Simulation summary

Formula	Space group	experiment	Functional	Remark	Formation enthalpy [eV/atom]
Fe4SeTe3	P4mm, no. 99	-	SevenNet-l3i5 (machine-learned potential)	doubtful: it includes the strain energy of another functional's geometry	-0.1
MnFe5Sn2Ge2	Cm, no. 8	-	PBE+rVV10L	doubtful: it includes the strain energy of another functional's geometry	-0.1
KEuPd5Cu5	Cmm2, no. 35	-	r²SCAN	-	-0.2
GeSi3O8	C2	-	PBE+D3	doubtful: it includes the strain energy of another functional's geometry	-2.4
6H-cadmium iodide	P3m1, no. 156	CdI2 (hexagonal): formation enthalpy = -203.3 kJ/mol (298 K)	r²SCAN+D4	doubtful: it includes the strain energy of another functional's geometry	-0.9
MgInTe2I	P2/m	-	GGA-PBE	-	-0.5
TaNb3C2N2	C2/m, no. 12	-	SevenNet-0 (machine-learned potential)	-	-0.8
ZnCuIn4O8	F-43m, no. 216	-	GGA-PBE	-	-1.3
WNbS2Te2	P-6m2, no. 187	-	PBE+D3(BJ)	-	-0.6
GaZnInO4	R3m	-	GGA-PBEsol	-	-1.7
TiSiC2	P3m1, no. 156	-	GGA-PBE	doubtful: it includes the strain energy of another functional's geometry	-0.2
Ca2PF	P-3m1, no. 164	-	PET-MAD-S 1.6 (machine-learned potential)	-	-2.1
YAl2	Fd-3m	formation enthalpy = -160 kJ/mol (give or take 0.026, at 298 K, by high-temperature Calvet calorimetry)	GGA-PBE	-	-0.5
GaS	P-6m2	GaS (P63/mmc): formation enthalpy = -46.4 kcal/mol (298 K, combustion calorimetry)	PBE+D3	-	-0.8
Cd4S3Se	P3m1	-	PET-OMAD-S (machine-learned potential)	-	-0.6
SrCd2Ag	P4/mmm	-	PET-OMat-S (machine-learned potential)	-	-0.2